Simulation summary

| crystal | space group | case | experiment | method | computed smallest direct gap [eV] |
|---|---|---|---|---|---|
| HfSi3C4 | P-4m2 | on the lattice of TiSi3C4 | - | GFN1-xTB (tight binding) | 1.122 |
| MgZn3O4 | P-43m | - | MgZn3O4 (alloy, P63mc): band gap 3.83 eV (film, optical absorption) | HSE06@PBE | 2.981 |
| Sc2TaVO8 | I-4 | -3% biaxial strain in the (001) plane, other dimensions held | - | DFT (PBEsol) | 2.512 |
| WS2 (tungsten disulfide) | P63/mmc | +3.6% biaxial strain in the (0001) plane | unstrained WS2 (P63/mmc): smallest direct gap 1.98 eV (300 K, A exciton transition energy, exciton binding not added) | DFT (PBE) | 1.420 |
| Pb2GaVO6 | Pmm2 | - | - | RPBE | 1.034 |
| ordered GeTe0.5Se0.5 | R3m | -2% biaxial strain in the (0001) plane | - | PBE0 | 1.094 |
| Li2TaNbO6 | R-3 | +2% biaxial strain in the (0001) plane, other dimensions held | - | HSE06@PBE | 4.827 |
| TiS2 (titanium disulfide) | P-3m1 | on the lattice of SnS2 | - | hybrid DFT (HSE06) | 1.038 |